Calculated properties

Formula & Space group & System & experiment & Theory & Result \\
\hline
Ca(OH)Cl & P63mc & - & - & AFQMC on cohesion (with the RPA's size correction) & cohesive energy from auxiliary-field quantum Monte Carlo 4.41 eV/atom; ratio of the correlation contribution to the total cohesive energy 27 % \\
SeS2 & C2 & no spin & - & PBE & cell volume per atom 33.5 Å^3/atom \\
orthorhombic Sr$_{2}$NaO & Cmme & - & - & r²SCAN & shear modulus of elasticity 7 GPa; E 17 GPa \\
NbNiPt & P42nm & no spin & - & r²SCAN & bulk modulus B 232 GPa \\
orthorhombic ReTaS$_{2}$I$_{2}$ & Imm2 & - & - & r²SCAN+rVV10 & heat of formation -0.64 eV/atom \\
Bi2O3 & R32 & - & Bi2O3 (P21/c): cohesive energy 1735.6 kJ/mol (298.15 K, enthalpy of atomisation at 298 K); Bi2O3 (α (bismite), P21/c): density 9.371 g/cm³ (298 K, X-ray density) & PBE & ρ 8.46 g/cm3; energy above the lowest-energy combination of other phases 155 meV per atom; atomization energy per atom 3.92 eV/atom \\
tetragonal Pd$_{4}$W$_{5}$Si$_{4}$ & I4/m & - & - & PBE & calculated bandgap energy 0.00 eV \\
AgHgSI & P212121 & - & AgHgSI (Pmma): volume 29.06 Å³/atom (diffraction) & r²SCAN+rVV10 & cell volume per atom 28.8 Å^3/atom \\